Calculations on Nb2MoS2Se4 [P3m1] (+2.4% [11-20] uniaxial strain) with rev-vdW-DF2 yield a volume of 21.4 Å³ per atom. Experiment gives ZnS (R3m) a volume of 19.85 Å³/atom (15-layer polytype, diffraction). With HSE, we obtain for 15R-zinc(II) sulfide [R3m] a volume of 20.0 Å³ per atom. With HSE, we obtain for Rb2I3BrF2 [I4mm] a volume of 35.7 Å³ per atom. With GGA-PBEsol, we obtain for ordered YSc0.5In0.5N2 [Pmmm] a volume of 13.2 Å³ per atom.